Task: estimate the PET-MAD-S 1.6 (machine-learned potential) result for InTlBi2 [I-42d].
Answer: G_VRH 12.67 GPa, E_Hill 33.92 GPa, elastic stiffness coefficient c11 44.80 GPa, elastic stiffness coefficient c12 30.30 GPa, elastic stiffness coefficient c13 30.26 GPa and elastic stiffness coefficient c33 44.54 GPa

Task: estimate the r2SCAN result for ZnCd3SSe2Te [Cm].
Answer: calculated direct band gap 0.922 eV

Task: estimate the r2SCAN result for Cs2SrMg2S4 [C2/m].
Answer: lowest optical phonon frequency at Γ (imaginary shown as negative) 38.96 cm^-1

Q: What does PBEsol give for CaGaTaO5 [C2/c]?
A: The average ε_∞ is 4.238 and the orientationally averaged refractive index in the long-wavelength limit is 2.059.

Task: estimate the PBEsol result for V7Ru [Im-3m].
Answer: density of states within about 0.2 eV of the Fermi energy 1.367 states/eV per atom

Task: estimate the OFR2 result for BaCaIn2Al2Te8 [P422].
Answer: calculated direct band gap 1.168 eV

Q: What does vdW-DF-cx give for BaCa2Ag [P4/mmm]?
A: The formation energy from the elements is -0.13 eV atom⁻¹.

Task: estimate the MACE-MPA-0 (machine-learned potential) result for SnSi6C [P-42m] ((001) biaxial strain, ε = -1.2%).
Answer: strain energy 1.637 meV per atom and average in-plane stress (σ_xx + σ_yy)/2 (tensile > 0) -1.153 GPa

Task: estimate the BLYP result for Na2ZrF6 [P-62m] (remark: doubtful).
Answer: orientationally averaged effective hole mass (harmonic average) 6.035 m_0

Task: estimate the PBEsol result for ordered Cd0.5Zn0.5Te [I-42d].
Answer: atomic volume 30.9 Å³/atom

Task: estimate the TM result for Ca3SeSi2C [Cmmm].
Answer: density of states within about 0.4 eV of the Fermi energy 0.251 states/eV per atom

Q: What does r2SCAN give for V2MoO8 [Cmm2] (-2% biaxial strain in the (001) plane) (remark: doubtful: two programs disagree under PBEsol)?
A: The c is 4.359 Å, the shortest center-to-vertex distance in the V coordination polyhedron is 1.575 Å and the out-of-plane strain normal to (001) is 5.165 %.
Experiment gives V2MoO8 (Cmm2) a = 3.62, b = 19.4, c = 4.13 Å (diffraction, on the paper's own axes).

Q: What does PBEsol give for Rb2AsBr5 [I4mm]?
A: The atomic volume is 35.6 Å³/atom.

Q: What does HSE03 give for h-TiAl2 ((100) in-plane biaxial strain of -3%, no out-of-plane cell relaxation)?
A: The density of states within about 0.2 eV of the Fermi energy is 0.307 states/eV per atom, the strain energy is 26.76 meV per atom and the average in-plane stress (σ_xx + σ_yy)/2 (tensile > 0) is -9.781 GPa.

Q: What does PBEsol give for Zr3Rh6Fe2Co [C2/m] (remark: not the ground state)?
A: The mean Rh-site bond distance (CN = 12) is 2.735 Å.

Task: estimate the PBEsol+SOC result for IrCoCuAl3 [P4mm].
Answer: density of states within about 0.4 eV of the Fermi energy 0.297 states/eV per atom, maximum local spin moment 0.393 Bohr magnetons and maximum absolute local orbital moment 0.020 Bohr magnetons